Calculated properties

r²SCAN+rVV10 run on mercury tin selenide HgSnSe [Cmme] finished: density of states within about 0.2 eV of the Fermi level = 0.121 states/eV per atom
PBEsol run on Heusler Co2GeMn, biaxial ε∥ = -4.5%, (001) plane finished: density of states within about 0.2 eV of the Fermi level = 0.659 states/eV per atom, mean Fermi velocity = 2.907 10⁵ m/s, spin polarisation near the Fermi level = 10.92 %, largest spin moment on one atom = 2.897 μB, energy relative to the unstrained cell = 38.88 meV/atom, mean in-plane stress, positive in tension = -8.497 GPa; vs experiment: unstrained Co2GeMn (Fm-3m): ordered moment 3.25 μB (for Mn, XMCD)
LDA run on Ta2Rh [I4/mcm], on the lattice of Ta2Co finished: density of states within about 0.2 eV of the Fermi level = 0.589 states/eV per atom
LDA run on platinum monogermanide (PtGe) [P2_13] (remark: doubtful) finished: density of states within about 0.2 eV of the Fermi level = 0.347 states/eV per atom
WC run on Mo3Pb [Pm-3n], on the lattice of Mo3Sn finished: density of states within about 0.2 eV of the Fermi level = 0.625 states/eV per atom
PBEsol run on Si5C3Ge2 [I-4m2] finished: density of states within about 0.2 eV of the Fermi level = 0.164 states/eV per atom
HSE06 run on Ta-Cu-Al compound TaCu5Al4 [P4/mmm], constrained to the TaRu5Al4 lattice finished: density of states within about 0.2 eV of the Fermi level = 0.212 states/eV per atom
r²SCAN-L run on YPdCd4 [F-43m], on the lattice of YPdAu4 finished: density of states within about 0.2 eV of the Fermi level = 0.655 states/eV per atom